Task: estimate the MACE-MPA-0 (machine-learned potential) result for Pd2AuTl (space group P4_2/mmc, No. 131) (external pressure of 2 GPa).
Answer: volume per atom 17.6 A^3/atom

Task: estimate the r²SCAN result for Cs4SrCaMg2Bi4 (space group P1, No. 1).
Answer: volume per atom 43.3 A^3/atom

Q: What does SevenNet-l3i5 (machine-learned potential) give for ordered YP0.8Sb0.2 (space group R-3m, No. 166)?
A: The volume per atom is 24.2 A^3/atom.

Q: What does r²SCAN give for BaNi4InO7 (space group F-43m, No. 216) (parallel spin alignment)?
A: The volume per atom is 12.7 A^3/atom.

Task: estimate the r2SCAN+SOC result for Pt7Al (space group Fm-3m, No. 225).
Answer: volume per atom 15.0 A^3/atom

Q: What does PET-OMat-S (machine-learned potential) give for BaMg2AsBi (space group Cm, No. 8) (Cm chemical order, 61% hetero-pairs)?
A: The volume per atom is 31.3 A^3/atom.

Task: estimate the PBEsol result for Pb2SeS (space group P4/mmm) (-1.5% biaxial strain in the (001) plane).
Answer: volume per atom 26.4 A^3/atom

Q: What does PBEsol+D3 give for Sr2LaInTe4 (space group P2/m, No. 10)?
A: The volume per atom is 34.8 A^3/atom.

Q: What does MACE-MPA-0 (machine-learned potential) give for Ti5CrMn6 (space group Immm, No. 71) (ε_[010] = +3%, uniaxial)?
A: The volume per atom is 13.1 A^3/atom.

Task: estimate the PBEsol result for ordered AlP0.4As0.6 (space group I-4m2, No. 119) (external pressure of 2 GPa).
Answer: volume per atom 21.4 A^3/atom

Q: What does r²SCAN give for MgB2GeO6 (space group R-3, No. 148)?
A: The volume per atom is 8.7 A^3/atom.

Task: estimate the PET-OMAD-S (machine-learned potential) result for Pd4AuIn (space group C2/m, No. 12) (+0.8% (001) biaxial strain).
Answer: volume per atom 15.7 A^3/atom

Q: What does SevenNet-l3i5 (machine-learned potential) give for AlB2-type chromium diboride (space group P6/mmm, No. 191) (ε_[0001] = +1%, uniaxial)?
A: The volume per atom is 7.7 A^3/atom.
Measurements on unstrained CrB2 (P6/mmm) find a volume of 7.82 Å³/atom (diffraction).

Q: What does PBEsol give for Ni2GaSnAl (space group P2/m)?
A: The volume per atom is 14.8 A^3/atom.

Q: What does r²SCAN give for Ti3VAl2N2 (space group P-6m2)?
A: The volume per atom is 12.7 A^3/atom.

Task: estimate the PBEsol result for NiAs-type scandium monotelluride (-1.5% (10-10) biaxial strain).
Answer: volume per atom 24.1 A^3/atom

Task: estimate the PBEsol result for La6Al2NO (space group Fm-3m, No. 225) (-2% (110) biaxial strain).
Answer: volume per atom 24.3 A^3/atom

Task: estimate the SevenNet-0 (machine-learned potential) result for MgRhCo2C (space group P4/mmm, No. 123) (+2.25% (001) biaxial strain).
Answer: volume per atom 12.1 A^3/atom

Task: estimate the PBEsol result for CaPtO3 (space group P63/mmc).
Answer: volume per atom 13.0 A^3/atom
In the lab, CaPtO3 (Cmcm) shows a volume of 11.40 Å³/atom (diffraction).

Q: What does rev-vdW-DF2 give for ZrMo2S8 (space group C2/m)?
A: The volume per atom is 22.3 A^3/atom.

Task: estimate the PET-OMat-S (machine-learned potential) result for Cu3HgZn (space group C2/c, No. 15).
Answer: volume per atom 14.3 A^3/atom

Task: estimate the PBEsol result for ordered InAs0.2Sb0.8 (space group R-3m, No. 166) (external pressure of 6 GPa).
Answer: volume per atom 24.4 A^3/atom

Task: estimate the PBEsol result for Mn2Cd5Ga (space group Pbam, No. 55).
Answer: volume per atom 17.6 A^3/atom

Task: estimate the r²SCAN result for La2Pd2AlInGa4 (space group Pmm2, No. 25).
Answer: volume per atom 20.8 A^3/atom

Q: What does PBEsol give for Ag3BiGa2Se6 (space group I-4, No. 82)?
A: The volume per atom is 26.3 A^3/atom.

Q: What does PBEsol give for Sc2Ti2BiSb (space group I4mm)?
A: The volume per atom is 20.8 A^3/atom.

Q: What does HSE06 give for η-AuSn4 (space group Ccce)?
A: The volume per atom is 25.3 A^3/atom.
In experiments on AuSn4 (Aea2), the volume is 24.84 Å³/atom (diffraction).

Task: estimate the r²SCAN result for CoFe3N4 (space group Amm2).
Answer: volume per atom 9.3 A^3/atom

Task: estimate the EAM (force field) result for FePt (space group R-3m).
Answer: volume per atom 12.6 A^3/atom
Experimentally, FePt (P4/mmm) has a volume of 13.70 Å³/atom (diffraction).

Q: What does SCAN give for CsTlSe (space group P4/nmm)?
A: The volume per atom is 38.6 A^3/atom.

Task: estimate the PBEsol result for Ta7Cr (space group Pmmm, No. 47).
Answer: volume per atom 16.9 A^3/atom

Task: estimate the PBEsol result for RbLiGeF6 (space group P312).
Answer: volume per atom 15.6 A^3/atom